PET-OMat-S (machine-learned potential) predicts that the Hf(Nb) (q = 0) defect in NbTaHfC3 [No. 107] (30-atom supercell, elemental reference states) has a formation energy of -1.10 eV.

LAK predicts that a (001)-oriented SnGe2O6 surface [No. 15] (d_slab = 7.9 Å) has an electron affinity of 5.80 eV.

PW91 predicts that a (010)-oriented AlGa2In2As5 surface [No. 8] (d_slab = 8.2 Å) has an electron affinity of 3.78 eV.

PET-OMat-S+D3(BJ) (machine-learned potential) predicts that As2Te3 [No. 12] has a volume of 27.6 Å³ per atom. Measurements on As2Te3 (C2/m) find a volume of 28.25 Å³/atom (diffraction).

GGA-PBE predicts that AlInScN3 [No. 9] has a lattice constant a of 10.27 Å, a lattice constant b of 5.912 Å and a lattice constant c of 5.335 Å.

GGA-PBE predicts that CrMo3N4 [No. 187] (remark: doubtful) has a lowest optical phonon at the zone centre (negative if imaginary) of 107.3 cm⁻¹.

PBE0 predicts that the P(O) defect in ceria (CeO2) (1 in every 16 substituted) has a calculated widest gap near the Fermi level of 1.747 eV, a calculated gap between filled and empty levels of 0.000 eV, a net spin moment of the cell of 1 μB and a largest spin moment on one atom of 0.294 μB. As measured, undoped CeO2 (Fm-3m) has a band gap of 3.19 eV.

RPBE gives TaNbSe3 [P21/m] (remark: doubtful: it includes the strain energy of another functional's geometry) a formation energy of -0.71 eV per atom.

GGA-PBEsol predicts that Cd4ZnS3Se2 [R3m] has an elastic constant C13 of 42.54 GPa, an elastic constant C33 of 101.0 GPa, an elastic constant C44 of 15.41 GPa and a Poisson's ratio (Hill average) of 0.362.

CHGNet 0.3.0 (machine-learned potential) gives Fe2GeO4 [No. 227] a volume of 11.1 Å³ per atom. When Fe2GeO4 (Fd-3m) is measured, the volume is 10.63 Å³/atom (diffraction).

r²SCAN+rVV10 gives the H(i) (q = 0) defect in Ti2CN [No. 59] (32-atom supercell, elemental reference states) (remark: doubtful: it includes the strain energy of another functional's geometry) a formation energy of 1.52 eV.

PET-OMAD-S (machine-learned potential) predicts that AlInAs2 [No. 8] has a formation energy of -0.30 eV per atom.